Simulation summary

crystal & space group & case & functional & remark & highest phonon wavenumber at q = 0 (without LO–TO splitting) [cm-1] & experiment \\
\hline
ordered Sn$_{0.3}$Si$_{0.7}$ & R3m, No. 160 & (0001) in-plane biaxial strain of -2.4%, no out-of-plane cell relaxation & r²SCAN & without LO-TO splitting & 501 & - \\
Fe3Ge & Pm-3m & - & GGA-PBEsol & without LO-TO splitting & 287 & - \\
Ge5Si3 & P3m1 & - & GFN1-xTB (tight binding) & without LO-TO splitting & 430 & - \\
ordered Ge$_{0.25}$Si$_{0.75}$ & P-4m2, No. 115 & -1.5% (001) biaxial strain & GGA-PBE & without LO-TO splitting & 486 & Ge0.25Si0.75 (diamond-type random alloy, Fd-3m): highest zone-centre phonon 502 cm⁻¹ (film, 300 K, Raman scattering) \\
2H-Si$_{0.5}$Ge$_{0.5}$ & - & (0001) in-plane biaxial strain of +3.6%, no out-of-plane cell relaxation & Tersoff (force field) & without LO-TO splitting & 418 & Si0.5Ge0.5 (diamond-type random alloy, Fd-3m): highest zone-centre phonon 490 cm⁻¹ (film, 300 K, Raman scattering) \\
InTe & Fm-3m & at 4 GPa & PET-OMat-S (machine-learned potential) & without LO-TO splitting & 94 & - \\
GaInO$_{3}$ & R3c, No. 161 & - & GGA-PBEsol & without LO-TO splitting & 632 & - \\
cubic perovskite BaF$_{3}$Li & - & - & MACE-MPA-0+D3(BJ) (machine-learned potential) & without LO-TO splitting & 380 & - \\